Computed values

At the GGA-PBEsol level, Mg2AlIn (P2/m, #10) shows a density of 3.742 g/cm³, a mean distance to the nearest neighbour of 3.022 Å, a mean distance from Al to its 12 nearest neighbours of 3.106 Å and a mean distance from In to its 12 nearest neighbours of 3.106 Å. At the r²SCAN level, a (100)-oriented Co2NiSi6 surface (I4/mmm, #139) (5.6 Å thick film) shows a surface energy of 1.87 J/m². Experimentally, WS2 (R3m) has an ionisation energy of 5.74 eV (film, 1 layer). At the rev-vdW-DF2 level, a two-dimensional crystal of 3R-WS2 (2-layer) (remark: doubtful) shows an ionization energy of 5.40 eV. At the GGA-PBEsol level, K4ICl3 (Pm-3m) shows a density of 2.355 g/cm³, a mean distance to the nearest neighbour of 3.250 Å, a lattice constant a of 6.501 Å, a mean distance from I to its 6 nearest neighbours of 3.250 Å and a mean distance from Cl to its 6 nearest neighbours of 3.250 Å.